DFT results

formula  symmetry  case  method  result  observed
InSb₂Se₄Br  C2/m  -  HSE06  calculated direct band gap 1.69 eV  band gap = 1.35 eV (UV-vis diffuse reflectance)
GaCaSrSbO₆  R3  -  HSE06  calculated direct band gap 3.84 eV  -
Al₂Zn  Pnma  -  r²SCAN  ρ 4.24 g/cc; energy relative to competing phases 43 meV/atom; cohesive energy of the solid 2.84 eV atom⁻¹; DOS at the Fermi level 0.34 per eV per atom  -
PbNO₃F  Imm2  -  r²SCAN  energy of exfoliation 25.6 meV/Å^2  -
NpLi₅O₆  P3₁12  -  r²SCAN  ρ 5.38 g/cc; energy relative to competing phases -11 meV/atom; cohesive energy of the solid 4.90 eV atom⁻¹  -
In₂CaTe₃I₂  P3m1  -  r2SCAN+rVV10  magnetic moment per atom 0.00 μB per atom  -
CsIO₃  I4̄3m  -  HSE06  calculated electronic band gap 4.21 eV  CsIO3 (R3m): band gap = 4.2 eV (powder)
ReLaH₁₀  P6̄m2  -  r²SCAN  calculated electronic band gap 2.01 eV  -
NiMgLiGe  F4̄3m  -  r2SCAN, for the best-conducting or the mean polarisation  lowest plasmon excitation energy (polarization-averaged or polarized along the best-conducting direction) 15.47 eV  -
PtSeS  R3m  -  r2SCAN+rVV10  ρ 8.01 g/cc; cohesive energy of the solid 4.39 eV atom⁻¹  -
Sb₂SiO₅  C2/c  -  r²SCAN  magnetic moment per atom 0.00 μB per atom  -
AgSiP  R3m  -  r2SCAN+rVV10  magnetic moment per atom 0.00 μB per atom  -
AlBeIrLi  F4̄3m  element: Be  PBEsol, harmonic  lowest Γ-point optical phonon frequency (PBEsol, negative if imaginary) 244 cm^-1; highest zone-centre vibrational frequency in PBEsol neglecting LO–TO splitting 480 cm^-1; lowest phonon frequency at cell-doubling q-points (PBEsol, negative if imaginary) 69 cm^-1; PBEsol minimum phonon frequency ω_min (negative if imaginary, otherwise set to 0) 0 cm^-1; ω_max (PBEsol phonons) 513 cm^-1; PBEsol mean phonon frequency ⟨ω⟩ 292 cm^-1  -
ZnLiPS₄  I4̄  -  r²SCAN  heat of formation -0.79 eV atom⁻¹  -
RhBO₃  R3̄c  -  r²SCAN  ρ 5.96 g/cc; energy relative to competing phases -39 meV/atom; cohesive energy of the solid 5.79 eV atom⁻¹  -
Cs₂TeO₃  P3̄  -  r2SCAN+rVV10  pressure coefficient of the mean refractive index 23.96 10⁻³ per GPa; stress-optical constant C_max 10.32 per TPa; maximum acousto-optic figure of merit M_2 for longitudinal waves 20.4 10⁻¹⁵ s³/kg; largest Brillouin scattering figure of merit n⁷p²/ρv 181 10⁻⁹ m² s/kg  -
wolframite TaInO₄  P2/c  -  r²SCAN  max. principal κ_L (300 K, BTE, r2SCAN) 16.03 W/(m K); phonon mean-free-path at a normalised accumulated thermal conductivity of 0.5 at 300 K (Peierls–Boltzmann equation, r²SCAN) 48.8 nm; lattice contribution to the thermal conductivity at 300 K (directional average, single isotope per element, r2SCAN + BTE) 12.75 W/(m K); 4ph scattering rate Γ_4ph normalised by the total rate for heat-carrying modes at 300 K (BTE with r2SCAN force constants) 4 %  -
ScSe₂S  Cmcm  -  vdW-DF3-opt2  magnetic moment per atom 0.00 μB per atom  -
PdAl2  Fm-3m  -  PBE  ρ 5.07 g/cc; energy relative to competing phases 38 meV/atom; cohesive energy of the solid 4.13 eV atom⁻¹; DOS at the Fermi level 0.39 per eV per atom  -
AlInS₃  Cmc2₁  -  r2SCAN+rVV10  heat of formation -1.01 eV atom⁻¹  -
Sc₈O₁₁  P1̄  -  r²SCAN  calculated direct band gap 0.85 eV  -
BiLiSe₂  R3̄m  gap: HSE06, wavelength: 589, thickness: 500  r2SCAN with independent particles and HSE06's gap, where absorption reaches 1 per μm  optical absorption edge taken at α = 1 μm⁻¹ 2.02 eV  -
Ba₅Sb₂Te₅F₆  Cm  -  rev-vdW-DF2  calculated direct band gap 0.31 eV  -
In₅RhLu  P4/mmm  -  r²SCAN  mean atomic volume 22.3 Å³ per atom  -